r²SCAN run on RbTaO2(OH)2 (Pmn21, No. 31) finished: atomic volume = 12.2 Å^3/atom
r²SCAN run on Li8HfO6 (R-3, No. 148) finished: atomic volume = 8.8 Å^3/atom
r2SCAN+D4 run on Hg3HfSe2F6 (P-3m1) finished: atomic volume = 20.7 Å^3/atom
r²SCAN run on Cs2CaSiO4 (Pmn21, No. 31) finished: atomic volume = 19.1 Å^3/atom
r2SCAN+rVV10 run on Li2GeTe2 (P-3m1, No. 164) finished: atomic volume = 24.1 Å^3/atom
r2SCAN+rVV10 run on ReAlSi (C2) finished: atomic volume = 13.4 Å^3/atom
r²SCAN run on BaCa(BO3)F (BCBF) (P-62m, No. 189) finished: atomic volume = 14.7 Å^3/atom
r²SCAN run on Li2Al5F (I-4m2, No. 119) finished: atomic volume = 14.9 Å^3/atom
r2SCAN+rVV10 run on Ca2GaSeBr5 (P3m1, No. 156) finished: atomic volume = 30.3 Å^3/atom
r²SCAN run on VO2F (vanadium dioxyfluoride) (P21, No. 4) finished: atomic volume = 12.7 Å^3/atom
HSE06 run on ZrV2O7 (zirconium vanadate) (R-3m, No. 166) finished: atomic volume = 19.6 Å^3/atom
r²SCAN run on KIO3 (P21/m) finished: atomic volume = 19.4 Å^3/atom [experiment: KIO3 (P1): volume = 17.76 Å³/atom (diffraction)]
r²SCAN run on SnSbTe (P-3m1, No. 164) finished: atomic volume = 33.4 Å^3/atom
r²SCAN run on rock-salt LuS (Fm-3m) finished: atomic volume = 19.3 Å^3/atom [experiment: volume = 19.12 Å³/atom (diffraction)]
r2SCAN+rVV10 run on ordered ZnTe0.5Se0.5 (I-42d, No. 122) finished: atomic volume = 25.1 Å^3/atom
r²SCAN run on ordered CaIn1.5Al0.5 (P3m1, No. 156) finished: atomic volume = 25.8 Å^3/atom
r²SCAN run on Tb3Fe2N5 (Immm) finished: atomic volume = 12.4 Å^3/atom
r²SCAN run on KTh2P3 (P-3m1) finished: atomic volume = 28.8 Å^3/atom
r²SCAN run on SrGa2Sb2O7 (R32) finished: atomic volume = 16.9 Å^3/atom
r²SCAN run on Nb2FeC (P63/mmc, No. 194) finished: atomic volume = 13.9 Å^3/atom
r²SCAN run on Th2ScGa6 (P6/mmm, No. 191) finished: atomic volume = 21.2 Å^3/atom
r²SCAN run on CaZnSi (I41md) finished: atomic volume = 21.1 Å^3/atom
optB86b-vdW run on PbGe3Se4 (Pm) finished: atomic volume = 24.6 Å^3/atom
GGA-PBEsol run on Li2CoRhO4 (P2/m, No. 10) finished: atomic volume = 8.6 Å^3/atom
GGA-PBEsol run on CaGa3 (Pm-3m, No. 221) finished: atomic volume = 19.2 Å^3/atom
r2SCAN+rVV10 run on Bi4HgSe7 (C2/m, No. 12) finished: atomic volume = 28.5 Å^3/atom
r2SCAN+rVV10 run on SnO2 (tin dioxide) (I-42d, No. 122) finished: atomic volume = 20.8 Å^3/atom [experiment: SnO2 (P42/mnm): volume = 11.92 Å³/atom (diffraction)]
r2SCAN+rVV10 run on Sr2Ga3SnH3 (P3m1, No. 156) finished: atomic volume = 18.2 Å^3/atom
GGA-PBEsol run on NiSnTe (F-43m, No. 216) finished: atomic volume = 21.4 Å^3/atom
r²SCAN run on Ca2Sn (Pnma) finished: atomic volume = 31.9 Å^3/atom
r²SCAN run on Cr3Si-type trimolybdenum silicide finished: atomic volume = 14.6 Å^3/atom [experiment: volume = 14.58 Å³/atom (diffraction)]
r2SCAN+rVV10 run on Ti2WS8 (Pm) finished: atomic volume = 19.1 Å^3/atom